Computed values

DFT-PBEsol predicts that ZnTa₂O₆ (zinc tantalate) in C2/m, #12 (at 10 GPa) has a cell parameter a of 9.607 angstrom, a b lattice parameter of 3.711 angstrom, a length of lattice vector c of 6.299 angstrom, a crystal density of 8.513 g/cc, a mean nearest-neighbor separation of 1.864 angstrom and a minimum first-shell distance around Zn of 1.887 angstrom. r2SCAN+SOC predicts that GaYBN3 in P3m1 (remark: doubtful: it includes the strain energy of another functional's geometry) has a formation enthalpy of -0.48 eV atom⁻¹. PBEsol+U predicts that ordered Sn₀.₅Ge₀.₅O₂ in F4̄3m, #216 has a calculated E_gap of 1.83 eV. rev-vdW-DF2 predicts that Ti in P6/mmm (at 4 GPa) has an average band velocity magnitude at E_F of 2.386 10⁵ m/s. PET-OMAD-S (machine-learned potential) gives ZnSnF₆ (zinc hexafluorostannate) in Pm, #6 an average volume per atom of 13.0 Å³/atom. When ZnSnF6 (R-3) is measured, the volume is 13.55 Å³/atom (diffraction). GW (G0W0@PBE) gives NaO (disodium peroxide) in Immm, #71 (-3.6% biaxial strain in the (010) plane) a calculated E_gap of 4.99 eV. DFT-PBE predicts that RuBC in P6̄m2, #187 (remark: not the ground state) has a crystal density of 7.606 g/cc, a mean nearest-neighbor separation of 1.925 angstrom, a cell parameter a of 2.732 angstrom, a length of lattice vector c of 4.184 angstrom and an average distance from the Ru site to its 12 nearest neighbors of 2.620 angstrom. HSE03 gives a sheet of Bi2GaSbTe6 a calculated E_gap of 0.64 eV. DFT-r2SCAN gives stannite-type Cu₂CoSiS₄ (+1.6% biaxial strain in the (001) plane) a cell parameter a of 5.268 angstrom, a length of lattice vector c of 10.23 angstrom, a crystal density of 4.002 g/cc, a mean nearest-neighbor separation of 2.211 angstrom, a minimum first-shell distance around S of 2.161 angstrom and a largest S–ligand distance in the first coordination shell of 2.322 angstrom. In experiments on unstrained Cu2CoSiS4 (I-42m), a = 5.264, c = 10.316 Å (diffraction). In experiments on unstrained Cu2CoSiS4 (tetragonal, I-42m), the density is 3.9764 g/cm³ (calculated from X-ray cell). PET-OMAD-S (machine-learned potential) gives Tl₂In₂IClBr₂ in P4mm, #99 a formation enthalpy of -0.74 eV atom⁻¹. DFT-HSE06 predicts that Pb₄S₂SeTe in P2/m, #10 has a calculated E_gap of 0.57 eV. DFT-HSE06 gives BaFe2TiO6 in R3 (on the lattice of BaFe2HfO6) a calculated E_gap of 3.14 eV. PBE+D3(BJ) gives W4S5Te3 in Cm a cell parameter a of 26.50 angstrom, a b lattice parameter of 3.280 angstrom, a length of lattice vector c of 5.617 angstrom, a crystal density of 8.815 g/cc, a mean nearest-neighbor separation of 2.481 angstrom and a lattice parameter β (conventional cell) of 99.50 deg. DFT-PBE predicts that MgS₂ in R3̄m, #166 has a shear modulus (VRH average) of 19.16 GPa, a Hill-averaged Young's modulus of 51.75 GPa, a polycrystalline Poisson's ratio ν (Hill average) of 0.350, an aggregate compressional wave velocity V_P of 5.969 km s⁻¹, a v_t (polycrystal) of 2.866 km s⁻¹ and a Debye temperature from elastic constants of 347.9 K. DFT (LDA) predicts that TaRu₃ in P6₃/mmc, #194 has a density of states within about 0.2 eV of the Fermi energy of 1.295 states/eV per atom. DFT-r2SCAN predicts that Li₃NbS₄ in P4̄3m, #215 has a calculated E_gap of 3.13 eV.